r2SCAN predicts that CrMn₂FeN (P4/mmm) has a N 2p electron count per atom (filled states) of 4.3 and an occupied N 2p band centre relative to EF of -6.09 eV. r²SCAN+rVV10 shifted to the HSE06 gap gives UTe₂Cl₂ (C2/m) a refractive index n (λ → ∞) of 3.17, a high-frequency dielectric constant of 10.0, a refractive index at 589 nm of 2.96, a static electronic birefringence of 0.893, a Δn at 589 nm of 1.867 and a direct-transition absorption onset at α = 1 × 10⁴ cm⁻¹ of 0.84 eV. r²SCAN+rVV10 predicts that ThReBr (P-3m1) has an ε2^inter(3 eV) of 9.2 and an ε2^inter(5 eV) of 7.9. r2SCAN gives the 99Ru Mössbauer resonance in V₆NiRu (Pm3̄) a Ru IS vs. Ru metal of 0.41 mm/s and a quadrupolar coupling constant at the Ru nucleus of 0.00 mm/s. r2SCAN gives HfPdPtCu (I4̄m2) a modulus of rigidity of 75.8 GPa, a Young's modulus of 202 GPa, a Poisson ratio (ν) of 0.33, a ρ_calc of 14.7 g/cm^3, a bulk modulus B of 198 GPa and a universal anisotropy index (5G_V/GR + KV/KR − 6) of 0.88. r²SCAN+U predicts that LiFePuO6 (P42nm) has an E_hull of 184 meV atom⁻¹ and a ρ_calc of 6.50 g/cm^3. r²SCAN+rVV10 predicts that CsBiHgCl₆ (P312) has a mean net atomic charge of Cs from Bader analysis of 0.90 e, a mean net atomic charge of Bi from Bader analysis of 1.76 e, a mean net atomic charge of Hg from Bader analysis of 0.97 e and a mean net atomic charge of Cl from Bader analysis of -0.61 e. r2SCAN predicts that MnRh2Zn (Fm-3m) has an ε2^inter(0.5 eV) of 70, an ε2^inter(0.75 eV) of 60, an ε2^inter(1 eV) of 45, an ε2^inter(1.25 eV) of 36, an ε2^inter(1.5 eV) of 22 and an ε2^inter(2 eV) of 22. r2SCAN gives ThGeSe (I4/mmm) a modulus of rigidity of 56.4 GPa, a Young's modulus of 141 GPa, a Poisson ratio (ν) of 0.25, a ρ_calc of 8.76 g/cm^3, a bulk modulus B of 94.4 GPa and a universal anisotropy index (5G_V/GR + KV/KR − 6) of 0.06. When ThGeSe (phase not stated) is measured, the density is 8.75 g/cm³ (tetragonal, experimental density). r2SCAN gives ZrIrPd₂ (P4/mmm) a compression modulus of 216 GPa. r2SCAN predicts that Ta₂NbRuPt₂ (Pmma) has a density of states at the Fermi level of 0.68 per eV per atom. r2SCAN predicts that La2Ga4Al3 (Cmce) has an average volume of lanthanum atoms by Bader partitioning of 22.9 Å³, an average volume of gallium atoms by Bader partitioning of 24.2 Å³ and an average volume of aluminum atoms by Bader partitioning of 14.8 Å³. r²SCAN+rVV10 gives GaGeSb (R3̄m) (remark: metallic, and in good metals electrons carry most of the heat) a bulk modulus divided by modulus of rigidity of 1.64, a longitudinal acoustic velocity of 4.39 km/s, a vt of 2.55 km/s, an average sound velocity of 2.83 km/s, a Debye temperature θD of 282 K and a minimum lattice thermal conductivity of 0.59 W/(m·K). r2SCAN predicts that Sr2GeS8O28 (P21/c) has an electron m* at 3° relative to the c axis of 6.2 m_0, an effective mass of electrons along the crystallographic b axis of 6.4 m_0 and an effective mass of electrons at an angle of 3° to the normal of the (100) plane of 21 m_0. r2SCAN gives Ti2V2Ir (I4/mmm) a Vzz(Ti) of -1.06 ×10²¹ V/m², an EFG asymmetry (Ti) of 0.62, an unsigned quadrupole coupling constant (QCC) of Ti of 6.30 MHz, a highest ν_NQR(Ti) of 1.30 MHz, a Vzz(V) of 3.24 ×10²¹ V/m² and an EFG asymmetry (V) of 0.21. r2SCAN predicts that Ir₂VGa (I4/mmm) has a reflectivity at 450 nm of 61 %, a reflectivity at 550 nm of 56 %, a reflectivity at 633 nm of 54 % and a reflectivity at 650 nm of 54 %. r2SCAN predicts that HoZnIn (P6₃/mmc) has an unscreened Drude plasma frequency ħω_p of 4.13 eV, a minimum unscreened ħω_p over polarizations of 3.29 eV, a first (lowest) plasmon energy of 12.95 eV, a Q_LSP (−ε′/ε″) at 633 nm of 0.17, a solar absorptance of an opaque sample of 45 % and a daylight transmission at 10 nm thickness of 37 %. r2SCAN predicts that AgBe₂Cl₆ (C2/c) has a magnetization of 0.060 T and a spin polarization at EF of -98 %. r2SCAN gives Y₂ThRu₃ (P3̄m1) a volume-normalized absorption cross section of a small nanosphere in water (400–700 nm) of 14 μm²/μm³ and a volume-normalized absorption cross section of a small nanosphere in water (700–1350 nm) of 6.8 μm²/μm³. r2SCAN predicts that Sr₃H₅Cl (Cmcm) has an electron effective mass me* along the a direction of 0.94 m_0, an effective mass of electrons along the crystallographic b axis of 1.1 m_0 and an electron effective mass along [001] of 1.2 m_0. r2SCAN predicts that BaTl₄ (C2/m) has a cell volume per atom of 32.3 Å^3/atom. In experiments on BaTl4 (C2/m), the volume is 30.98 Å³/atom (293 K, diffraction). r²SCAN shifted to the HSE06 gap gives Na(H₃PO₄)(H₂PO₄) (P2₁/c) a direct-transition absorption onset at α = 1 × 10⁴ cm⁻¹ of 8.36 eV, a theoretical optical absorption onset relative to Eg of 0.79 eV, a direct-transition absorption onset at α = 10 × 10⁴ cm⁻¹ of 9.34 eV, a direct contribution to the absorption coefficient at 589 nm of 0.00 per μm and an ideal solar cell efficiency for a 0.5 μm thick absorber with direct absorption only of 0.0 %. r2SCAN gives Au₅Si₂Bi₂ (P1̄) a Bi 6p electron count per atom (filled states) of 3.2 and an occupied Bi 6p band centre relative to EF of -3.33 eV. r²SCAN+rVV10 predicts that Cs₂SnP₂ (Ibam) has a splitting of the top two valence bands of 0.26 eV.